At the vdW-DF3-opt2 level, YLF (YLF) shows an isotropic shear modulus of 31.5 GPa, an isotropic Young's modulus of 84.2 GPa, an isotropic Poisson's ratio of 0.334, an elastic constant C11 of 121 GPa, an elastic constant C12 of 57.7 GPa and an elastic constant C13 of 62.6 GPa. When LiYF4 (I41/a) is measured, the shear modulus is 35 GPa (Voigt average of ultrasonic elastic constants), the Young's modulus is 75 GPa, the Poisson's ratio is 0.33 (laser rod material), the C11 is 121 GPa (single crystal), the C12 is 60.9 GPa (single crystal) and the C13 is 52.6 GPa (tetragonal, single crystal, 298 K).
According to vdW-DF2, monoclinic zinc tungstate [P2/c] has an elastic constant C33 of 248 GPa, an elastic constant C44 of 50.5 GPa and an elastic constant C66 of 10.6 GPa.
At the r²SCAN, Reuss's bound at 300 K level, monoclinic manganese tetraboride [P21/c] shows a bulk modulus of 260 GPa. As measured, it has a bulk modulus of 254 GPa (monoclinic, Peierls-distorted, synchrotron powder X-ray diffraction in diamond anvil cell).
According to r2SCAN meta-GGA, Ba2TiGe2O8 [Cmm2] has an electronic permittivity of 3.28.
At the B3LYP level, alpha-cesium lead chloride (on the r2SCAN+rVV10 structure) shows a calculated least direct gap of 3.12 eV.
At the r2SCAN meta-GGA level, tetragonal barium copper sulfur fluoride [P4/nmm] shows a cohesive energy of 4.71 eV per atom.
According to vdW-DF2, spinel CdIn2O4 [Fd-3m] has a formation energy of -1.60 eV per atom.
According to HSEsol, stannite CZTSe has a lattice constant a of 5.644 Å and a lattice constant c of 11.346 Å. In experiments on it, a = 5.688, c = 11.341 Å (stannite, 300 K).
According to PBE+D3, fluorite calcium fluoride has an isotropic shear modulus of 39.8 GPa, an isotropic Young's modulus of 103 GPa, an isotropic Poisson's ratio of 0.290, an elastic constant C11 of 160 GPa, an elastic constant C12 of 42.8 GPa and an elastic constant C13 of 42.8 GPa. In experiments on it, the shear modulus is 42.4 GPa (fluorite, 298 K, Voigt-Reuss-Hill average), the Young's modulus is 110 GPa (295.5 K, Hill average of single-crystal constants), the Poisson's ratio is 0.29 (cubic, polycrystal, 293 K), the C11 is 171.2 GPa and the C12 is 46 GPa (cubic, single crystal, 298 K).
At the r2SCAN meta-GGA level, orthorhombic Cs2AgVS4 [Fddd] shows a lattice constant a of 5.847 Å, a lattice constant b of 14.142 Å and a lattice constant c of 24.488 Å. Experimentally, it has a = 5.846, b = 13.943, c = 24.241 Å (diffraction, on the paper's own axes).
At the BLYP level, A15 trichromium silicide shows a formation energy of -0.17 eV per atom. When it is measured, the formation enthalpy is -30 kcal/mol, or -0.325 eV/atom (298 K).
At the DFT (PBEsol) level, low-temperature argyrodite Ag8SnSe6 (remark: it relaxed far from the starting structure) shows a lattice constant a of 7.981 Å, a lattice constant b of 7.674 Å and a lattice constant c of 10.862 Å. As measured, Ag8SnSe6 (Pmn21) has a = 11.07 Å (β', 298 K, on the paper's own axes).